DFT results

Al2 As1 P1 (space group C2/m, no. 12)
functional: r2SCAN
volume: 22.4 Å³/atom

MgGeO$_{3}$ (magnesium metagermanate) (space group R32, no. 155)
functional: rigid-ion Morse (force field)
volume: 9.8 Å³/atom
experiment: MgGeO3 (C2/c): volume = 10.88 Å³/atom (293 K, diffraction)

Al2 In3 P2 Sb3 (space group R3m, no. 160)
functional: HISS
volume: 28.3 Å³/atom

S2 Sn1 Te2 Zr1 (space group P3m1, no. 156)
functional: rVV10
volume: 28.0 Å³/atom

As2 In6 N3 P1 (space group P31m, no. 157), at 4 GPa
functional: PET-MAD-S 1.6 (machine-learned potential)
volume: 20.2 Å³/atom

Al2 As5 In3 (space group R3m, no. 160)
functional: r²SCAN50
volume: 25.3 Å³/atom

Nb1 Pt2 Rh2 V1 Zn2 (space group C222, no. 21)
functional: r2SCAN
volume: 14.4 Å³/atom

VNb2Mo5 (space group I4/mmm)
functional: PBEsol
volume: 15.5 Å³/atom

In2NP (space group P3m1), +0.75% biaxial strain in the (0001) plane
functional: SevenNet-0+D3(BJ) (machine-learned potential)
volume: 20.4 Å³/atom

Se1 Te1 Zn2 (space group R3m, no. 160)
functional: r2SCAN
volume: 25.6 Å³/atom

Al2 Ga1 V3 Zn6 (space group C2/m, no. 12), ε$_{biax}$ = -2.25% in the (001) plane
functional: PET-OMat-S (machine-learned potential)
volume: 13.7 Å³/atom

Ga1 Pt2 Sr1 Ti1 (space group I$\bar{4}$m2, no. 119), ε$_{biax}$ = -1.5% in the (001) plane
functional: PET-OMAD-S (machine-learned potential)
volume: 19.5 Å³/atom